Simulation summary

DFT-r2SCAN run on Al3CoCr2 (No. 123) (remark: not the ground state; without LO-TO splitting) finished: top optical phonon = 382 cm⁻¹
DFT-PBEsol run on AlAsBGaInN3 (No. 1) finished: energy of formation = -0.3 eV per atom
MEAM (force field) run on rock-salt NbC (Fm-3m), -1% biaxial strain in the (110) plane finished: volume = 12 Å³ per atom [experimental value: unstrained NbC (Fm-3m): volume 11.16 Å³/atom (diffraction)]
DFT-PBEsol run on As2In3Sb (No. 186) (remark: metallic, and in good metals electrons carry most of the heat; the lattice part leaves out scattering by electrons, so may be too high) finished: lowest optical phonon at the zone centre (negative if imaginary) = 23.11 cm⁻¹, mean lattice thermal conductivity at 300 K = 8.686 W/(m K), lattice thermal conductivity across the c axis at 300 K = 9.365 W/(m K), lattice thermal conductivity along the c axis at 300 K = 7.328 W/(m K), mean lattice thermal conductivity at 300 K with a single isotope of each element = 8.707 W/(m K)
DFT-r2SCAN run on LiSbTe2 (No. 166) finished: energy of formation = -0.5 eV per atom
DFT-r2SCAN run on Cl6LiNa2Rh (No. 146), uniaxially strained by -0.8% along [0001] finished: lowest optical phonon at the zone centre (negative if imaginary) = 67.15 cm⁻¹, mean electronic relative permittivity = 2.959, long-wavelength refractive index (mean over directions) = 1.720, birefringence (extraordinary less ordinary index) = -0.114
evGW0@r2SCAN run on BiILi2O6 (No. 225) finished: calculated band gap = 3.0 eV
DFT-PBEsol run on stannite CdCu2S4Sn (No. 121), uniaxially strained by +1.2% along [001] finished: volume = 21 Å³ per atom
DFT-PBEsol run on wurtzite MgTe (No. 186), +4.5% shear deformation between [11-20] and [1-100] finished: static permittivity = 8 [experimental value: unstrained MgTe (β, wurtzite, P63mc): static permittivity 6.1]
DFT (LDA) run on As5In6Sb (No. 156) finished: calculated band gap = 0.0 eV
DFT-r2SCAN run on InSc8 (No. 139) (remark: without LO-TO splitting) finished: top optical phonon = 212 cm⁻¹
DFT (LDA) run on Co2MnSn (No. 225) finished: volume = 12 Å³ per atom [experimental value: volume 13.57 Å³/atom (diffraction)]